Simulation summary

| compound | space group | method | remark | calculated band gap [eV] | experiment |
|---|---|---|---|---|---|
| Rb6HgF12 | R-3 | r²SCAN | - | 0.0 | - |
| Ba4OF6 | P4_2/nmc | HSE | - | 5.0 | - |
| Hg4OF6 | P6_3mc | HSE | - | 1.8 | - |
| MgAu2F8 | I-4 | HSE | - | 4.4 | - |
| B2TeO5 | C2/c | HSE | - | 5.0 | - |
| NaLiTl2F8 | P2/m | HSE | - | 4.1 | - |
| C30H24N4O2 | P1 | HSE | - | 3.1 | - |
| HfTaNb3 | Cmcm | r²SCAN | - | 0.0 | - |
| Li2Pb2O3 | P2_1/c | HSE | - | 2.9 | - |
| Ca3Ti2O7 | Pbcn | HSE | - | 4.1 | Ca3Ti2O7 (Cmc21): band gap = 3.94 eV (single crystal, 300 K, optical absorption) |
| BaMgHgF6 | Imma | HSE | - | 4.6 | - |
| MgV2Cl6 | C2/m | HSE | - | 4.4 | - |
| SrCrF6 | Fm-3m | HSE | - | 3.2 | - |
| CaGeP2 | C2/c | HSE | - | 1.5 | - |
| Cs3NaHg2H8 | P-3m1 | HSE | - | 4.0 | - |
| ErCoH6 | R-3m | HSE | 4f levels left out | 2.3 | - |
| Ti2IrGa | Cmmm | r²SCAN | - | 0.0 | - |
| Ag5CuF8 | I-4 | HSE | - | 1.5 | - |
| TlNdMo2O8 | P4/nnc | HSE | 4f levels left out | 4.6 | - |
| Na6SbO5I | F-43m | HSE | - | 2.9 | - |
| distorted perovskite calcium hafnium sulfide | - | HSE | - | 2.3 | - |
| Bi2TaO5F | Pca2_1 | HSE | - | 4.0 | - |
| Cs2OsO2Cl4 | I4/mmm | HSE | - | 3.1 | - |
| MnAuCl4 | C2/c | HSE | - | 0.9 | - |